monoclinic indium monoselenide, uniaxial strain ∥ [010]: +2.25% by PBE → calculated lowest direct band-gap energy E_dir 0.909 eV; vs measured: unstrained InSe (layered): smallest direct gap = 1.42 eV (optical)
diamond-cubic germanium (space group Fd-3m, cubic) by r2SCAN → calculated lowest direct band-gap energy E_dir 0.307 eV
In3GaP4 (space group P-43m, cubic), uniaxial [110] strain of -3.6%, laterally clamped by r2SCAN+D3(BJ) → calculated lowest direct band-gap energy E_dir 1.307 eV; vs measured: In0.75Ga0.25P (P63mc): band gap = 1.6 eV (nanostructure, 10 K, photoluminescence assigned to band-to-band emission)
As4S3Se3, two-dimensional crystal, in-plane strain: -1%, biaxial by PBE → calculated lowest direct band-gap energy E_dir 1.110 eV
BaPbTi2O6 (space group P4/mmm, tetragonal) by PBEsol → calculated lowest direct band-gap energy E_dir 1.963 eV
wolframite-type scandium tantalate, under biaxial strain of -1.5% in the (001) plane by PBEsol → calculated lowest direct band-gap energy E_dir 4.158 eV
zirconium diselenide (space group P21/c, monoclinic) by r2SCAN+rVV10 → calculated lowest direct band-gap energy E_dir 0.996 eV; vs measured: ZrSe2 (P-3m1): smallest direct gap = 1.61 eV
BaSrHf2O6 (space group P4/mmm, tetragonal) by HSE06@PBE → calculated lowest direct band-gap energy E_dir 5.501 eV
ZrTi3O8 (space group P1, triclinic), under biaxial strain of +1% in the (001) plane by PBE → calculated lowest direct band-gap energy E_dir 2.656 eV
spinel zinc indate (space group Fd-3m, cubic), uniaxial strain ∥ [110]: +2% by PBE0@PBE → calculated lowest direct band-gap energy E_dir 3.540 eV
Si3GeSn2 (space group I-4m2, tetragonal), +2.25% [001]/[110] shear strain by PBEsol (remark: doubtful: the gap is so narrow that the bands may be crossed or inverted) → calculated lowest direct band-gap energy E_dir 0.141 eV
Bi3Te2Se (space group P3m1) by HSE06 (remark: doubtful: the step to a band edge, which was taken from another method's bands, may not hold here) → calculated lowest direct band-gap energy E_dir 0.382 eV
GeZrO4 (space group P-4m2), on the lattice of HfZrO4 by GW (G₀W₀@LDA) → calculated lowest direct band-gap energy E_dir 0.734 eV
Pb4SnTe5 (space group C2/m, monoclinic), under biaxial strain of +1% in the (100) plane by PW91 → calculated lowest direct band-gap energy E_dir 0.581 eV; vs measured: Pb0.8Sn0.2Te (alloy, Fm-3m): band gap = 0.21 eV (300 K, p-type, electrolyte contact, near-surface region, capacitance-voltage extrapolation)
bismuth telluride (space group Pnma, orthorhombic) by LDA → calculated lowest direct band-gap energy E_dir 0.290 eV; vs measured: Bi2Te3 (R-3m): smallest direct gap = 0.18 eV
Ga2PAs (space group Pmn21, orthorhombic), under biaxial strain of +2% in the (001) plane by r2SCAN → calculated lowest direct band-gap energy E_dir 1.278 eV; vs measured: GaP0.5As0.5 (alloy, F-43m): smallest direct gap = 2.04 eV (polycrystal, 1e+17 carriers per cm³, 300 K, electroreflectance)